Computed values

| crystal | symmetry | case | measured | functional | lattice constant a [Å] | lattice constant c [Å] | density [g/cm³] | mean distance to the nearest neighbour [Å] | shortest distance from Si to its first shell of neighbours [Å] | longest distance from Si to its first shell of neighbours [Å] |
|---|---|---|---|---|---|---|---|---|---|---|
| beta-Si3N4 | P63/m | +0.8% uniaxial strain along [0001] | unstrained Si3N4 (P63/m): a = 7.609, c = 2.908 Å (diffraction); unstrained Si3N4 (β, P63/m): density = 3.2 g/cm³ (whisker) | GGA-PBE | 7.650 | 2.949 | 3.118 | 1.744 | 1.742 | 1.754 |